Within PBE+D3(BJ), trigonal Ta4Pt4S11ClSe4 [P3m1] is found to have an a of 6.953 Å and a lattice parameter c of 11.04 Å.

orthorhombic Ag3Sb [Pmmn] (under +2% of biaxial strain in the (010) plane) was studied in DFT-PBEsol, where its a equals 4.893 Å, its length of lattice vector b equals 5.790 Å and its lattice parameter c equals 5.356 Å. Experiment gives Ag3Sb (Pmmn) a = 4.85, b = 5.99, c = 5.24 Å (diffraction, on the paper's own axes).

Within DFT-PBE, MnNiGe [P63/mmc] (under -2% of biaxial strain in the (0001) plane (on the ordered crystal's own axes)) is found to have an a of 4.003 Å and a lattice parameter c of 5.319 Å. Experimentally, unstrained MnNiGe (Ni2In type, P63/mmc) has a = 4.066, c = 5.392 Å.

Within PBE+D3(BJ), MoReSn2S8 [P3m1] is found to have an a of 3.392 Å and a lattice parameter c of 23.58 Å.

Within DFT-PBE, tetragonal PbTiO3 is found to have an a of 3.840 Å and a lattice parameter c of 4.775 Å. Experiment gives PbTiO3 (P4mm) a = 3.89, c = 4.13 Å (tetragonal perovskite, 300 K, diffraction).

LiPt6Pd [P4/mmm] was studied in DFT-PBE, where its a equals 3.910 Å and its lattice parameter c equals 7.857 Å.

cubic Si4GeC3 [P-43m] was studied in DFT-PBE, where its a equals 4.696 Å.

Within DFT-PBEsol, a Pd substitutional on Au in tetragonal SrAuSi3 [I4mm] (1 in 5) is found to have an a of 4.365 Å, a lattice parameter c of 9.901 Å, an average distance from the dopant site to its 5 nearest neighbors of 2.424 Å and a volumetric strain based on volume per atom of -0.819 %.

sudburyite (PdSb) [P6_3/mmc] was studied in DFT-PBEsol, where its a equals 4.087 Å, its lattice parameter c equals 5.573 Å, its ρ equals 9.398 g cm⁻³, its mean nearest-neighbour (NN) spacing equals 2.740 Å and its minimum distance between any two atoms equals 2.740 Å. As measured, it has a = 4.07, c = 5.58 Å (NiAs type) and a density of 9.37 g/cm³ (sudburyite, directly measured).

A Se substitutional on Cl in rhombohedral Ba2PCl [R-3m] (1 in 7) was studied in DFT-PBEsol, where its a equals 4.572 Å, its lattice parameter c equals 22.55 Å, its average distance from the dopant site to its 6 nearest neighbors equals 3.283 Å and its volumetric strain based on volume per atom equals 0.241 %.

Within DFT-PBE, CoNiSi4 [Pmmn] is found to have an a of 3.802 Å, a length of lattice vector b of 5.388 Å, a lattice parameter c of 7.616 Å, a ρ of 4.895 g cm⁻³, a mean nearest-neighbour (NN) spacing of 2.312 Å and an avg. distance from Ni to its 8 NNs of 2.343 Å.

Te substituting for Br in LiCrPBr [P3m1] (1 in 9) was studied in DFT-PBEsol, where its a equals 3.549 Å, its lattice parameter c equals 6.412 Å, its average distance from the dopant site to its 6 nearest neighbors equals 2.742 Å and its volumetric strain based on volume per atom equals 0.722 %.